First-principles data

[BEEF-vdW] K3InBr4 in I4/mmm (remark: doubtful: it includes the strain energy of another functional's geometry): enthalpy of formation = -1.70 eV atom⁻¹
[DFT (PBEsol)] Ga6AlSb7 in Cm, neutral antimony on the gallium site (site 4 of 6), 42-site supercell: average outward breathing displacement of the defect's nearest neighbours = 0.258 Å, largest displacement of a host atom = 0.275 Å
[hybrid DFT (HSE06)] RaPo3 in P4/mbm: cell parameter a = 8.409 Å, c = 4.467 Å, ρ = 8.967 g cm⁻³, average distance from each atom to its closest neighbor = 3.338 Å, closest atom–atom distance = 3.190 Å
[DFT (r2SCAN)] CdHg4Se4Te(100) surface in I-4m2, 4.4 Å thick film: electron affinity χ = 4.06 eV
[TM] ZrNbRh6 in P63/mmc, neutral zirconium vacancy, 48-site supercell: density of states N(E) averaged over approximately EF ± 0.4 eV = 0.906 states/eV per atom
[r²SCAN+D3(BJ)] VCl3 in P-31m, free-standing 2D crystal, 2 monolayers: IP = 6.63 eV
[DFT (PBEsol)] 6H-SiC, gold substitutional on silicon (site 3 of 3), 1 of 24 replaced (remark: doubtful: the moment doesn't fit the electron count, so bands are partly filled on this k-mesh): net μ_spin per cell = 0.846 Bohr magnetons, largest atomic spin magnetic moment = 0.136 Bohr magnetons
[DFT (PBEsol)] BaSnNb2O8 in P-1, neutral oxygen vacancy (site 2 of 3), 36-atom supercell, elemental reference states: formation energy = 5.63 eV
[SevenNet-l3i5 (machine-learned potential)] Y8Ni4Al3Ga in I4/mmm: V/N = 21.4 Å³ per atom
[r²SCAN+SOC] Ru5Rh in R32: density of states N(E) averaged over approximately EF ± 0.4 eV = 0.847 states/eV per atom
[DFT (r2SCAN)] Hf4AuS8(001) surface in F-43m, 10.4 Å thick film: WF = 4.60 eV
[DFT (r2SCAN)] CaMg3Cu3(0001) surface in P63/m, 6.3 Å thick film: surface energy = 1.00 J m⁻²
[PET-OMat-S+D3(BJ) (machine-learned potential)] KTe3O6F in R-3, Rb substituting for K, 1 in 4: substitutional energy = 0.08 eV
[HSE03] CeAgAs2 in P4/nmm: density of states N(E) averaged over approximately EF ± 0.2 eV = 0.284 states/eV per atom, spin polarisation near the Fermi level = 23.02 %, largest atomic spin magnetic moment = 0.916 Bohr magnetons [measured: CeAgAs2 (orthorhombic HfCuSi2 derivative, Pbcm): ordered moment = 1 μB (powder, for Ce, neutron diffraction)]
[DFT (r2SCAN)] Mg8Au3Sn2 in Cmmm, (010) surface, 13.7 Å film: density of states N(E) averaged over approximately EF ± 0.2 eV = 0.476 states/eV per atom
[SevenNet-0 (machine-learned potential)] Rh2Co5Ni in R3m: GH = 69.52 GPa, VRH Young's modulus = 190.6 GPa, stiffness matrix element C11 = 370.2 GPa, stiffness matrix element C12 = 191.6 GPa, stiffness matrix element C13 = 166.8 GPa, stiffness matrix element C33 = 416.6 GPa
[HSE12s] monazite-type SrSeO4(001) surface, 6.9 Å thick film: IP = 9.07 eV
[r²SCAN+D3(BJ)] V3Te2 in I4/mmm, sheet, 3 layers: average distance from each atom to its closest neighbor = 2.660 Å, thickness d from the bottommost to the topmost atom = 23.30 Å, mean interlayer distance = 8.857 Å
[HSEsol] Sr6Sb3O2, (101)-oriented film, roughly 15 angstroms thick, using the ordered phase's crystallographic axes, outermost oxygen atoms replaced by carbon: density of states N(E) averaged over approximately EF ± 0.2 eV = 0.616 states/eV per atom
[r²SCAN+rVV10] NiPS in Pca21: enthalpy of formation = -0.49 eV atom⁻¹
[DFT (r2SCAN)] Hg3SSe2 in Cmc21: V/N = 28.5 Å³ per atom
[DFT (r2SCAN)] Mg3Ru3Ga2B in P31m: density of states N(E) averaged over approximately EF ± 0.4 eV = 0.508 states/eV per atom
[HSEsol+SOC] CaMgGe(001) surface in Pnma, 12.4 Å thick film: electron affinity χ = 2.32 eV
[evGW0@r²SCAN] Mg3VO4 in P2/c: theoretical largest gap near EF = 3.429 eV, theoretical E_gap (HOMO-LUMO) = 3.429 eV
[hybrid DFT (HSE06)] CoTcCl6 in P-31m, neutral technetium on the chlorine site, 24-site supercell (remark: doubtful): theoretical largest gap near EF = 1.526 eV, theoretical E_gap (HOMO-LUMO) = 1.526 eV, net μ_spin per cell = 6 Bohr magnetons
[mBEEF] Ge3Si(010) surface in Pmm2, slab thickness 19.5 Å, H-passivated: IP = 4.70 eV
[DFT (PBEsol)] ScHfCo2(110) surface in P4/mmm, 6.6 Å thick film: magnetic moment per atom = 0.00 μB per atom
[rVV10] In3Se4 in R-3m, Fe substituting for In (3-fold site), 1 in 12: density of states N(E) averaged over approximately EF ± 0.4 eV = 0.283 states/eV per atom, spin polarisation near the Fermi level = -31.23 %, net μ_spin per cell = 3.887 Bohr magnetons, largest atomic spin magnetic moment = 3.269 Bohr magnetons
[mBEEF] YCu2Ga2 in P4/nmm: density of states N(E) averaged over approximately EF ± 0.2 eV = 0.444 states/eV per atom
[hybrid DFT (HSE06)] Sr2RuRhSi2 in P-4m2, germanium substitutional on silicon, 12.5% Ge doping (remark: doubtful: it relaxed to a cell whose proportions differ from the given one's by over 8%): density of states N(E) averaged over approximately EF ± 0.4 eV = 0.440 states/eV per atom
[SOGGA] Hf2MoPt in Fm-3m, zirconium substitutional on hafnium, 12.5% Zr doping: density of states N(E) averaged over approximately EF ± 0.4 eV = 0.440 states/eV per atom
[DFT (r2SCAN)] Sr4MoVO8 in Cmmm, neutral Sr vacancy (site 2 of 2), 28-atom cell (remark: doubtful): spin polarisation near the Fermi level = 54.62 %, net μ_spin per cell = 3.272 Bohr magnetons